{"compound": "VNiIrPt", "space_group": "Pmmm, No. 47", "method": "r²SCAN", "volume [Å^3/atom]": 13}
{"compound": "Sc2HfAlC", "space_group": "P4/mmm, No. 123", "method": "r²SCAN", "volume [Å^3/atom]": 18}
{"compound": "Ca3NbO4", "space_group": "P2/c, No. 13", "method": "GGA-PBEsol", "volume [Å^3/atom]": 12}
{"compound": "ordered Hg0.4Cd0.6S0.8Se0.2", "space_group": "R3m, No. 160", "system": "+2% equibiaxial strain in (0001)", "method": "PET-OMat-S (machine-learned potential)", "volume [Å^3/atom]": 28}
{"compound": "CaAu2In2", "space_group": "I4/mmm", "method": "r²SCAN", "volume [Å^3/atom]": 24}
{"compound": "Pt2Rh", "space_group": "P-3m1, No. 164", "method": "DFT-LDA", "volume [Å^3/atom]": 14}
{"compound": "HfVC", "space_group": "Fmmm, No. 69", "method": "GGA-PBEsol", "volume [Å^3/atom]": 12}
{"compound": "Cu2Bi2O2SSe", "space_group": "P4mm, No. 99", "system": "ε_[001] = +2.4%, uniaxial", "method": "PBEsol+D3(BJ)", "volume [Å^3/atom]": 16}
{"compound": "TaWCN", "space_group": "Pmm2, No. 25", "method": "r2SCAN-L", "volume [Å^3/atom]": 11}
{"compound": "FeSi-type CoSi", "system": "ε_[110] = +1.2%, uniaxial", "method": "PET-OMat-S (machine-learned potential)", "volume [Å^3/atom]": 11}
{"compound": "TiNb2Sn", "space_group": "Ama2, No. 40", "method": "r²SCAN", "volume [Å^3/atom]": 18}
{"compound": "KZrPO5", "space_group": "C2/c, No. 15", "method": "SevenNet-l3i5 (machine-learned potential)", "volume [Å^3/atom]": 14}
{"compound": "HfTeH2", "space_group": "R3m, No. 160", "method": "optB88-vdW", "volume [Å^3/atom]": 14}
{"compound": "MoN2", "space_group": "P-6m2, No. 187", "system": "external pressure of 10 GPa", "method": "r²SCAN", "volume [Å^3/atom]": 9}
{"compound": "W2C", "space_group": "R-3m, No. 166", "method": "HSE", "volume [Å^3/atom]": 12}
{"compound": "Ba3PtAu2P3", "space_group": "R32, No. 155", "method": "r²SCAN", "volume [Å^3/atom]": 25}
{"compound": "ordered Ge0.75Sn0.25", "space_group": "P3m1, No. 156", "method": "TM", "remark": "doubtful: the cell isn't fully relaxed", "volume [Å^3/atom]": 25}
{"compound": "V4AuCuC2", "space_group": "P-6m2", "method": "GGA-PBEsol", "volume [Å^3/atom]": 12}
{"compound": "PbCl2", "space_group": "P21/m", "method": "r²SCAN", "volume [Å^3/atom]": 30, "experiment": "PbCl2 (Pnma): volume = 25.91 Å³/atom (diffraction)"}
{"compound": "LaGaF6", "space_group": "R-3, No. 148", "method": "AM05", "remark": "doubtful: the cell's symmetry or starting geometry may have kept it from a lower structure", "volume [Å^3/atom]": 19}
{"compound": "LaRuGe", "space_group": "P6_3/mmc, No. 194", "method": "MACE-MPA-0 (machine-learned potential)", "volume [Å^3/atom]": 22}
{"compound": "Co5Al4Si", "space_group": "P4/mmm, No. 123", "method": "HSE", "remark": "doubtful", "volume [Å^3/atom]": 11}
{"compound": "ordered ZnS0.25Se0.5Te0.25", "space_group": "I-42m, No. 121", "method": "HSE", "volume [Å^3/atom]": 24}
{"compound": "BaPbSn2F8", "space_group": "Imm2, No. 44", "method": "r²SCAN", "volume [Å^3/atom]": 18}
{"compound": "K2Pb2S3", "space_group": "C2/m, No. 12", "method": "GGA-PBEsol", "volume [Å^3/atom]": 32}
{"compound": "TiNb3Mo2C3", "space_group": "P3m1, No. 156", "method": "optPBE-vdW", "volume [Å^3/atom]": 14}
{"compound": "CdMoN2", "space_group": "P6_3/mmc, No. 194", "method": "DFT-LDA", "volume [Å^3/atom]": 11}
{"compound": "chalcopyrite AgGaS2", "method": "MS0", "volume [Å^3/atom]": 22, "experiment": "volume = 21.30 Å³/atom (diffraction)"}
{"compound": "8H-SiC", "system": "+0.5% equibiaxial strain in (0001)", "method": "GGA-PBEsol", "volume [Å^3/atom]": 10, "experiment": "unstrained SiC (8-layer polytype, P63mc): volume = 10.34 Å³/atom (diffraction)"}
{"compound": "ordered Cs0.4Li0.6At", "space_group": "C2/m, No. 12", "system": "+1.2% equibiaxial strain in (100)", "method": "optB88-vdW", "volume [Å^3/atom]": 43}
{"compound": "SrBiAsO6", "space_group": "P312, No. 149", "method": "PET-OMAD-S (machine-learned potential)", "volume [Å^3/atom]": 14}
{"compound": "AlSCl", "space_group": "P3m1, No. 156", "method": "rev-vdW-DF2", "volume [Å^3/atom]": 23}